Simulation summary

With HSE, we obtain for AgCu7O4 in #12 a volume of 14.9 Å³ per atom.
With HSE, we obtain for Li10N3Br in #187 a volume of 12.8 Å³ per atom.
With MS2, we obtain for beta-cristobalite SiO2 in #122 a volume of 15.3 Å³ per atom. Experimentally, SiO2 (P3221) has a volume of 13.03 Å³/atom (diffraction).
Calculations on Zn3CdSeTe3 in #38 with LDA yield a volume of 27.4 Å³ per atom.
Calculations on NiSrSeO6 in #149 (at a pressure of 4 GPa) with SG4 yield a volume of 11.9 Å³ per atom.
Calculations on Cu2Y3 in #65 with SOGGA yield a volume of 23.0 Å³ per atom.
With r2SCAN+D3(BJ), we obtain for LaFClI in #160 a volume of 27.7 Å³ per atom.
Calculations on In3Al2N4Sb in R3m with optB88-vdW yield a volume of 17.0 Å³ per atom.